- PtZr in #51: HSE06 hybrid DFT volume 18.0 Å³/atom; vs experiment: PtZr (Pm-3m): volume 18.13 Å³/atom (diffraction)
- Sn<sub>3</sub>AlC<sub>3</sub>N in #6: r2SCAN meta-GGA energy of formation 0.29 eV/atom
- ZnIrBa<sub>2</sub>O<sub>6</sub> in #225, +2% biaxial strain in (001), no Poisson relaxation: DFT (PBEsol) (remark: not the ground state; doubtful: two programs disagree under PBEsol) density of states within about 0.2 eV of the Fermi level 0.348 states/eV per atom, spin polarisation near the Fermi level 39.52 %
- Al<sub>4</sub>Au<sub>4</sub>ZrHf<sub>3</sub> in #44: HSE06 hybrid DFT volume 18.4 Å³/atom
- Ga<sub>4</sub>InAlP<sub>4</sub>Sb<sub>2</sub> in #1: SOGGA volume 23.3 Å³/atom
- CaYPdAg in F-43m: TPSS energy of formation -0.47 eV/atom
- InAu<sub>2</sub>Ca in #123: PET-OMAD-S (machine-learned potential) shear modulus (Hill average) 21.46 GPa, Young's modulus (Hill average) 58.43 GPa, elastic constant C11 98.37 GPa, elastic constant C12 45.18 GPa, elastic constant C13 63.49 GPa, elastic constant C33 92.52 GPa
- RbK2ScBr6 in R3: DFT (PBEsol) volume 36.8 Å³/atom